Simulation summary

tetragonal Sr$_2$NiTaO$_6$ [I4/m, #87] by r²SCAN+U (remark: the magnetic order is undecided) → site magnetic moment (max.) 1.23 Bohr magnetons, μ$_{0M}$ 0.10 T, absolute spin polarisation at the Fermi level 100 %, min(E$_{non}$-FM) − E$_{FM}$ 0.0 meV per magnetic atom
monoclinic Ba$_3$Co$_2$FeO$_8$ [P2$_1$/m, #11], pH: 14 by a Pourbaix diagram (r²SCAN+U, with tabulated energies of ions and oxides) → Pourbaix decomposition energy at pH 14 and 1.23 V 0.20 eV atom⁻¹, atomic fraction lost to dissolution or gas evolution at pH 14 and 1.23 V (excluding O and H) 50 %, volume of oxygen-bearing solid decomposition products relative to the original volume at 1.23 V and pH 14 0.4